When CsCl-type CuZr (-1% uniaxial strain parallel to [110]) is calculated with DFT (LDA), the electronic DOS in a window of about ±0.2 eV centered on the Fermi energy is 1.271 states/eV per atom, the mean Fermi speed is 3.248 10⁵ m/s, the total energy per atom referenced to zero strain is 0.245 meV per atom and the applied uniaxial stress (σ > 0 for tension) is -0.701 GPa.

When Ca₂AsVO₆ [I4/m] is calculated with DFT-PBE, the ΔH_f is -2.26 eV per atom.

When ordered Rb₀.₅K₀.₅CuO₂ [Amm2] (-0.8% biaxial strain parallel to (001)) is calculated with DFT-PBEsol, the total energy per atom referenced to zero strain is 0.864 meV per atom and the avg. in-plane stress (+ = tension) is -0.786 GPa.

We ran DFT-PBEsol on rutile VO2 [P42/mnm] and found that its V/N is 9.6 Å3/atom. Experimentally, it has a volume of 9.77 Å³/atom (diffraction).

When Ti₄CdAlC₂ [P-6m2] is calculated with DFT-PBEsol, the V/N is 14.1 Å3/atom.

We ran DFT-r2SCAN on B₄NPAs₂ [R3m] and found that its density is 4.364 g/cm3, its mean nearest-neighbor separation is 1.861 angstrom, its lattice parameter a is 3.186 angstrom, its c lattice constant is 30.91 angstrom and its B-site bond distance averaged over the first neighbor shell is 1.934 angstrom.

When CuVTiO₄ [C2/m] is calculated with PBE+U, the net magnetization is 0.00 μB/atom.

We ran MACE-MPA-0 (machine-learned potential) on Li₂TaVO₆ [P4/m] and found that its V/N is 10.9 Å3/atom.

We ran DFT-PBEsol on GaAl3N4 [P-43m] (at 4 GPa) and found that its calculated energy band gap is 3.32 eV. In the lab, Al0.75Ga0.25N (alloy, wurtzite, P63mc) shows a band gap of 5.25 eV (film, 300 K, deep-UV photoluminescence).

When ZrWO₅ [I4mm] (at 1.5 gigapascals) is calculated with DFT-PBEsol, the V/N is 19.3 Å3/atom.

When Ga₆AsN₅ [P31m] (+2.4% biaxial strain parallel to (0001)) is calculated with GFN1-xTB (tight binding), the V/N is 14.9 Å3/atom.

When LiCdPtSn [F-43m] is calculated with DFT (LDA), the V/N is 16.6 Å3/atom.